Computed values

At the HSE06 hybrid DFT level, a neutral As vacancy (V_As) in RuAsO₄ [I4₁md] (24-atom cell, from the pure elements) (remark: doubtful: it includes the strain energy of another functional's geometry) shows a formation energy E_f of 4.20 eV. At the GFN1-xTB (tight binding) level, MoSSe [Pmma] (remark: doubtful: it relaxed to a cell whose proportions differ from the given one's by over 8%) shows a calculated widest DOS gap near the Fermi level E_F of 1.039 eV and a calculated occupied-unoccupied gap of 1.039 eV. As measured, MoSSe (Janus 1H monolayer, P3m1) has an optical gap of 1.75 eV (monolayer, 77 K, photoluminescence). At the HSE06+D3 level, a sheet of HfPt₃Se₈ [C2/m] (2 layers) shows a cleaving energy of 0.25 J/m2. At the MS0 level, a neutral In vacancy (site 5 of 6) in In3GaSe2S2 [P3m1] (48-atom cell) shows a largest on-site spin moment of 0.100 μ_B.